Ca₃Lu₄O₉ [No. 146] by SevenNet-l3i5 (machine-learned potential) → bulk modulus 124 GPa
KBiTe2 [R-3m], (10-10) surface, 7.8 Å film by PBEsol → calculated band gap 0.00 eV
TiPtAu (110) surface [No. 107], 11.8 Å thin film by LDA (remark: doubtful: it includes the strain energy of another functional's geometry) → surface energy 2.03 J/m2
Rb₃As₂ (110) surface [No. 15], 18.9 Å thin film by PBEsol → work function 1.89 eV
MgCdTeSe [No. 9] by HSE06 → density 4.614 g/cm³, mean distance to the nearest neighbour 2.660 Å, lattice constant a 8.876 Å, lattice constant b 8.874 Å, lattice constant c 7.675 Å, β of the conventional cell 125.2 °
TiNbCo6 [Fm-3m], Zr substituting for Ti, 1 in 4 by r2SCAN → lattice constant a 7.179 Å, mean distance from the doped site to its 12 nearest neighbours 2.596 Å, change in volume per atom 1.432 %
trirutile nickel tantalate by HSE06 → volume 11.3 Å³/atom [experimental value: volume = 11.33 Å³/atom (diffraction)]
SrZrPI (112̄0) surface [No. 160], 4.0 Å thin film by rMS-RPBEl → electron affinity 2.24 eV
CaNi4Ge6 [I-42m], (100) surface, 9.4 Å film by r²SCAN+SOC (remark: doubtful: it includes the strain energy of another functional's geometry) → surface energy 1.15 J/m2
Y6MnAs2 [P-62m] by r2SCAN → lattice constant a 7.889 Å, lattice constant c 4.312 Å, density 5.275 g/cm³, mean distance to the nearest neighbour 3.038 Å, shortest distance between two atoms 2.918 Å
copper tungstate [No. 14] by PBEsol (remark: not the ground state; doubtful: the moment doesn't fit the electron count, so bands are partly filled on this k-mesh) → density of states within about 0.4 eV of the Fermi level 0.278 states/eV per atom, spin polarisation near the Fermi level -27.50 %, largest spin moment on one atom 0.541 μB [experimental value: CuWO4 (triclinic cuproscheelite, P-1): ordered moment = 0.67 μB (for Cu)]
Na3InCl6 [R3], Pb substituting for Na (site 3 of 3), 1 in 9 by r2SCAN → substitution energy 3.02 eV
Zn3Se2Te [I-4m2], As substituting for Se, 1 in 10 by r2SCAN → substitution energy 2.02 eV
Cd2SnPbAs2Sb2 [P1] by LDA → density of states within about 0.4 eV of the Fermi level 0.150 states/eV per atom
Sc4CSn2 [I4/mmm] by HSE06 → calculated band gap 0.00 eV
Ca₄MgTe₅ [No. 166] by PET-MAD-S 1.6 (machine-learned potential) → volume 31.2 Å³/atom
Mn₂AuN [No. 166] by PBEsol (remark: without LO-TO splitting) → highest zone-center phonon 525 cm-1
TiFe2Rh [F-43m] by PBEsol → lattice constant a 5.885 Å, density 8.554 g/cm³, mean distance to the nearest neighbour 2.548 Å, shortest distance between two atoms 2.548 Å
NaRhS₂ [No. 164] by HSE06 → volume 17.7 Å³/atom
Ti₂Ta₂Nb₂C₃ [No. 12] by PBEsol → shortest distance between two atoms 2.114 Å
Mg₅BeNiO₈ [No. 71] by r2SCAN → shear modulus (Hill average) 105.6 GPa, Young's modulus (Hill average) 259.5 GPa, Poisson's ratio (Hill average) 0.229, longitudinal speed of sound in a polycrystal 8.841 km/s, transverse speed of sound in a polycrystal 5.245 km/s, elastic Debye temperature 826.8 K
AcLaTl₂Te₂Se₂ [No. 10] by HSE06 → calculated band gap 1.86 eV
ScHfTe₄ [No. 10] by HSE12 → calculated band gap 0.00 eV
LaZr₂Ir₂ [No. 139], neutral La antisite on the Zr site (La_{Zr}), 25-atom host supercell by r2SCAN → density of states within about 0.4 eV of the Fermi level 0.736 states/eV per atom